Compound  Symmetry  System  lab value  Method  Average volume per atom [A^3/atom]
W  Fm-3m  -  W (Im-3m): volume = 15.85 Å³/atom (diffraction)  EAM (force field)  17.5
HgZnTe2  P-4m2  -  -  SCAN  31.0
CrN  No. 139  +2.4% biaxial strain in the (100) plane  unstrained CrN (Fm-3m): volume = 8.92 Å³/atom (diffraction)  DFT-PBEsol  8.7
Na2AlBZrO6  No. 160  -  -  DFT-PBEsol  12.8
Zn3S2Se  No. 8  Imm2 order  -  Stillinger-Weber (force field)  21.0
ZrOS  No. 115  at 15 GPa  ZrOS (P213) at ambient pressure: volume = 15.40 Å³/atom (diffraction)  DFT (LDA)  14.4
MgCdZn2Se4  Pm  -  -  DFT-PBEsol  24.7
tetragonal SrHfO3  No. 140  -  -  DFT-PBEsol  13.4
yellow-phase CsPbI3  -  -  volume = 44.39 Å³/atom (293 K, diffraction)  DFT-PBEsol  43.4
In3NPAs  No. 8  -0.8% uniaxial strain along [001]  -  DFT-PBE  23.3
IrNi3Ge2Si2  Pm  +3% biaxial strain in the (001) plane  -  revPBE  14.2
Zr2Ti4NbN7  R-3m  -  -  DFT (LDA)  10.0
cubic antiperovskite Ca3PbO  -  -  volume = 22.77 Å³/atom (diffraction)  DFT-PBEsol  22.2
Sr2RuNbO6  No. 123  +3% biaxial strain in the (001) plane  -  MACE-MPA-0 (machine-learned potential)  13.8
cubic Na2S  -  -  volume = 23.39 Å³/atom (diffraction)  DFT-PBEsol  22.9
Cs2Te3  No. 36  -  -  DFT-PBEsol  42.6
ordered Zr0.5Ti0.5Se2  No. 115  at 0.5 GPa  Zr0.5Ti0.5Se2 (P2/m) at ambient pressure: volume = 23.13 Å³/atom (diffraction)  PBE+D3(BJ)  21.9
ordered In0.5Ga0.5P  No. 115  -  -  PET-MAD-S 1.6 (machine-learned potential)  22.9
chalcopyrite AgInS2  I-42d  -  volume = 24.16 Å³/atom (diffraction)  PET-OMat-S (machine-learned potential)  25.2
ordered ZrW0.5Mo0.5N2  No. 8  +1% biaxial strain in the (001) plane  -  PET-OMAD-S (machine-learned potential)  11.1
Sr2ZrTiO6  P4/mmm  P4/mmm order with 67% unlike pairs  -  DFT-PBEsol  12.9
Li2GeWO6  R-3  -  -  DFT-PBE  9.8
ZnSnO3  No. 160  -  -  DFT (LDA)  11.3
Li2AgHF2  No. 164  +1.5% biaxial strain in the (0001) plane  -  WC  10.4
ordered Ga0.5Al0.5As  No. 164  -  -  MACE-MPA-0 (machine-learned potential)  19.1
hexagonal CrSi2  -  +2.4% uniaxial strain along [0001]  unstrained CrSi2 (P6422): volume = 12.02 Å³/atom (diffraction)  DFT-r2SCAN  11.7
W3SnS6Se2  No. 6  +2% biaxial strain in the (001) plane  -  PBE+D3(BJ)  20.0
ordered Mg0.5Cd0.5Te  No. 156  -  -  SevenNet-l3i5 (machine-learned potential)  35.5
Ge3Br2I4  No. 164  +1% biaxial strain in the (0001) plane  -  DFT (LDA)  31.6
TaMoCo6  No. 123  at 7.5 GPa  -  EAM (force field)  11.8
SnSiO4  P21/c  -  -  DFT-PBEsol  9.8
ordered PbSe0.5Te0.5  No. 99  -1% uniaxial strain along [001]  -  MACE-MPA-0 (machine-learned potential)  33.1